Simulation summary

According to DFT-PBEsol, rhombohedral BiCa₃O₆ [#148] has a formation energy of -2.12 eV per atom.
At the DFT-PBEsol level, Al3AuO6 [P-1] shows a volume of 10.1 Å³ per atom.
According to DFT-PBEsol, tetragonal Ir₈Si [#139] (with the lattice vectors of Ni₈Si) has an elastic constant C33 of 1629 GPa, an elastic constant C44 of 606.5 GPa, a Poisson's ratio (Hill average) of 0.346, a longitudinal speed of sound in a polycrystal of 8.043 km/s, a transverse speed of sound in a polycrystal of 3.904 km/s and an elastic Debye temperature of 599.3 K.
According to MACE-MPA-0 (machine-learned potential), α-dimagnesium diphosphate has a volume of 11.2 Å³ per atom. As measured, it has a volume of 10.82 Å³/atom (296 K, diffraction).
At the DFT-r2SCAN level, orthorhombic In₂Ir₂MgNb₃Ni [#38] shows a density of states within about 0.2 eV of the Fermi level of 0.470 states/eV per atom, a shear modulus (Hill average) of 75.13 GPa, a Young's modulus (Hill average) of 197.8 GPa, a Poisson's ratio (Hill average) of 0.317, a longitudinal speed of sound in a polycrystal of 5.084 km/s and a transverse speed of sound in a polycrystal of 2.634 km/s.
At the DFT (LDA) level, orthorhombic GeO₃Ti [#38] shows a computed band gap of 1.86 eV.
According to DFT-PBEsol, tetragonal SbTa₈ [#139] has a lowest optical phonon at the zone centre (negative if imaginary) of 52.27 cm⁻¹.
At the HSE06+D3(BJ) level, rhombohedral Bi₂TeZn [#160] shows a formation energy of -0.13 eV per atom.